When bismuth trifluoride (space group P6₃/mmc, no. 194) is calculated with r²SCAN, the heat of formation is -2.6 eV/atom. When BiF3 (phase not stated) is measured, the formation enthalpy is -216 kcal/mol (298 K).
When K3Ni3MnO8 (space group C2/m) is calculated with r²SCAN+U, the calculated smallest direct gap is 0.82 eV.
We ran r²SCAN+U on La₂MnPdO₆ (space group P2₁/c, no. 14) and found that its magnetic moment is 0.5 μ_B/atom.
When CaUIr₂ (space group R-3m, no. 166) is calculated with GGA-PBE, the heat of formation is -0.4 eV/atom.
We ran r²SCAN on silica (space group I4/m, no. 87) and found that its calculated energy gap is 7.4 eV. When SiO2 (amorphous, fused silica) is measured, the band gap is 9.0 eV (298 K).
We ran r²SCAN+U+rVV10 on KCo₂O₃ (space group Cc, no. 9) and found that its magnetic moment is 0.2 μ_B/atom.
We ran r²SCAN on RbCu4SeS3 (space group P-6m2) and found that its atomic volume is 19 A^3/atom.
When K₂NiCl₆ (space group Fm-3m, no. 225) is calculated with r²SCAN+rVV10, the heat of formation is -1.5 eV/atom.
When Sc3Ti2Pt3 (space group P63/mcm) is calculated with r²SCAN, the atomic volume is 18 A^3/atom.
When tetragonal magnesium cobalt hydride is calculated with GGA-PBE, the density is 2.87 g/cm³, the formation energy ΔE_cp relative to the most competing phases is -71 meV/atom and the energy of cohesion is 2.68 eV/atom. In experiments on it, the density is 2.82 g/cm³.
When hexagonal Mg2Ni (space group P6222) (no spin) is calculated with r²SCAN, the density is 3.55 g/cm³, the energy of cohesion is 2.81 eV/atom and the DOS(E_F) is 0.47 per eV per atom. Experimentally, Mg2Ni (Mg2Ni type, P6222) has a density of 3.46 g/cm³.
We ran r²SCAN+U on Na₂Fe₅F₁₂ (space group P-1, no. 2) and found that its heat of formation is -2.6 eV/atom.
We ran r²SCAN on CoAlB (space group P4/nmm, no. 129) and found that its density is 5.28 g/cm³, its formation energy ΔE_cp relative to the most competing phases is 157 meV/atom, its energy of cohesion is 5.04 eV/atom and its DOS(E_F) is 0.34 per eV per atom.
When CeAlSi (space group I4₁md, no. 109) is calculated with GGA-PBE, the largest site-resolved magnetic moment is 0.77 μB, the μ_0M is 0.17 T, the absolute spin polarisation at the Fermi level is 82 % and the ferromagnetic stabilization energy relative to the lowest competing magnetic order is 9 meV per magnetic atom. Experiment gives it an ordered moment of 1.2 μB (single crystal, for Ce, 1.4 K, single-crystal neutron diffraction).
When Rb₂GaH₃ (space group R3m, no. 160) is calculated with r²SCAN, the magnetic moment is 0.0 μ_B/atom.
When Li₃AsF₆ (space group C2/m, no. 12) is calculated with r²SCAN, the atomic volume is 11 A^3/atom.